{"compound": "TaGaBa₄O₈", "space_group": "Cmmm, #65", "method": "DFT (PBEsol)", "formation energy [eV per atom]": -2.81}
{"compound": "CaKBrI₂", "space_group": "P2₁/m, #11", "method": "PET-OMAD-S+D3(BJ) (machine-learned potential)", "remark": "doubtful: it relaxed to a cell whose proportions differ from the given one's by over 8%", "formation energy [eV per atom]": -1.97}
{"compound": "Ni₈Co₄Fe₃Mn", "space_group": "Pmm2, #25", "method": "BLYP", "remark": "doubtful: it includes the strain energy of another functional's geometry", "formation energy [eV per atom]": -0.03}
{"compound": "Pb₂Sn₂Au₂Sr₃", "space_group": "Cm, #8", "method": "SOGGA", "formation energy [eV per atom]": -0.57}
{"compound": "D024 Pd₃Ti", "space_group": "P6₃/mmc, #194", "method": "DFT (r2SCAN)", "formation energy [eV per atom]": -0.67, "measured": "formation enthalpy -260 kJ/mol (powder, direct synthesis calorimetry)"}
{"compound": "Ga₂PSb", "space_group": "C2/m, #12", "method": "PET-OMat-S (machine-learned potential)", "remark": "doubtful", "formation energy [eV per atom]": -0.01}
{"compound": "Ti₂HfTe₆", "space_group": "P3̄1m, #162", "method": "HSE06+D3(BJ)", "remark": "doubtful: it includes the strain energy of another functional's geometry", "formation energy [eV per atom]": -0.85}
{"compound": "Li₃K₂Br₅", "space_group": "C2/m, #12", "method": "SCAN+rVV10", "remark": "doubtful: it includes the strain energy of another functional's geometry", "formation energy [eV per atom]": -1.98}